Computed values

HfTiGeSi$_3$ (C2) by r2SCAN -> average DOS within approximately ±0.2 eV of the Fermi level 0.323 states/eV per atom
alpha-scandium, (10$\bar{1}$0) surface, 8.6 Å film by PBEsol (remark: doubtful: it includes the strain energy of another functional's geometry) -> specific surface energy 1.3 J m⁻²
Cd$_2$Hg$_2$SeTe$_3$ (P3m1), (11$\bar{2}$0) surface, 9.1 Å film by PET-OMat-S (machine-learned potential) -> specific surface energy 0.1 J m⁻²
iridium disulfide (Pa$\bar{3}$) by PBE (remark: doubtful: it includes the strain energy of another functional's geometry) -> E$_{form}$ -0.3 eV/atom [experiment: IrS2 (Pnma): formation enthalpy -140 kJ/mol (298 K, thermochemical tables)]
In$_2$PSb (P3m1), neutral Sb-on-In antisite defect (Sb$_{In}$) (next to 1 P and 3 Sb), 36-atom cell, from the pure elements by PBE (remark: doubtful) -> defect formation energy 1.3 eV
silver, (0001) film, about 7 Å thick by PBEsol -> unit cell dimension a 2.852 Å, ⟨d$_{NN}$⟩ 2.852 Å, thickness d from the bottommost to the topmost atom 4.671 Å
Pd$_7$Ga$_3$ (C2/m) by vdW-DF -> average DOS within approximately ±0.2 eV of the Fermi level 0.284 states/eV per atom
SnGeSe4 (P2/m), sheet, 1 layer by vdW-DF-cx -> E$_{form}$ -0.2 eV/atom